* rock-salt CaSe [Fm-3m]: PET-MAD-S 1.6 (machine-learned potential) longitudinal sound velocity v_l (polycrystalline) 5.094 km/s, polycrystalline transverse sound velocity 3.045 km/s, Debye temperature Θ_D from the average sound velocity 337.6 K
* cubic cesium strontium fluoride [Pm-3m]: PET-MAD-S 1.6 (machine-learned potential) longitudinal sound velocity v_l (polycrystalline) 4.138 km/s, polycrystalline transverse sound velocity 2.267 km/s, Debye temperature Θ_D from the average sound velocity 270.1 K
* trigonal NaLi5Sb2 [P3m1]: PBEsol longitudinal sound velocity v_l (polycrystalline) 4.317 km/s, polycrystalline transverse sound velocity 2.646 km/s, Debye temperature Θ_D from the average sound velocity 315.3 K
* zinc-blende GaP [F-43m]: PET-MAD-S 1.6 (machine-learned potential) longitudinal sound velocity v_l (polycrystalline) 5.908 km/s, polycrystalline transverse sound velocity 3.467 km/s, Debye temperature Θ_D from the average sound velocity 420.0 K [experiment: longitudinal speed of sound 6.3 km/s, transverse speed of sound 3.75 km/s, Debye temperature 446 K (300 K)]
* galena (lead sulfide) [Fm-3m]: WC longitudinal sound velocity v_l (polycrystalline) 3.671 km/s, polycrystalline transverse sound velocity 2.058 km/s, Debye temperature Θ_D from the average sound velocity 229.5 K [experiment: longitudinal speed of sound 3.649 km/s (295 K, Voigt-Reuss-Hill average of measured elastic constants), transverse speed of sound 1900 m/s, or 1.9 km/s (300 K, ultrasonic pulse-echo), Debye temperature 228 K]
* SnGeSi18 [Cm]: GFN1-xTB (tight binding) longitudinal sound velocity v_l (polycrystalline) 7.347 km/s, polycrystalline transverse sound velocity 4.101 km/s, Debye temperature Θ_D from the average sound velocity 481.5 K
* coloradoite (mercury telluride): PBEsol (remark: doubtful) longitudinal sound velocity v_l (polycrystalline) 2.700 km/s, polycrystalline transverse sound velocity 1.208 km/s, Debye temperature Θ_D from the average sound velocity 124.5 K [experiment: longitudinal speed of sound 2.76 km/s (298 K), Debye temperature 138 K]
* monoclinic Sb4SeSTe4 [Pm]: PBE longitudinal sound velocity v_l (polycrystalline) 2.115 km/s, polycrystalline transverse sound velocity 1.253 km/s, Debye temperature Θ_D from the average sound velocity 128.8 K
* monoclinic In2GaAl3Sb5As [Cm]: PET-OMat-S (machine-learned potential) longitudinal sound velocity v_l (polycrystalline) 4.075 km/s, polycrystalline transverse sound velocity 2.299 km/s, Debye temperature Θ_D from the average sound velocity 242.4 K
* InGa3Sb3As [Amm2]: PET-OMat-S (machine-learned potential) longitudinal sound velocity v_l (polycrystalline) 3.867 km/s, polycrystalline transverse sound velocity 2.220 km/s, Debye temperature Θ_D from the average sound velocity 236.5 K
* diamond-cubic Ge [Fd-3m]: r2SCAN longitudinal sound velocity v_l (polycrystalline) 5.240 km/s, polycrystalline transverse sound velocity 3.223 km/s, Debye temperature Θ_D from the average sound velocity 372.8 K [experiment: longitudinal speed of sound 5.18 km/s (293 K), transverse speed of sound 3.26 km/s, Debye temperature 370 K (diamond, 0 K)]
* cubic SrSnO3 [Pm-3m]: PET-OMat-S (machine-learned potential) longitudinal sound velocity v_l (polycrystalline) 6.513 km/s, polycrystalline transverse sound velocity 3.777 km/s, Debye temperature Θ_D from the average sound velocity 519.0 K